Computed values

B2 AlSc; GGA-PBEsol; average volume per atom 18.7 Å³/atom
beta-Mg3As2; r²SCAN; average volume per atom 21.2 Å³/atom [measured: Mg3As2 (Pn-3m): volume = 22.70 Å³/atom (diffraction)]
Au2Sb3 (R-3m, No. 166); optB86b-vdW; average volume per atom 24.4 Å³/atom
half-Heusler SnNiZr (F-43m, No. 216); r²SCAN; average volume per atom 19.1 Å³/atom [measured: volume = 19.04 Å³/atom (diffraction)]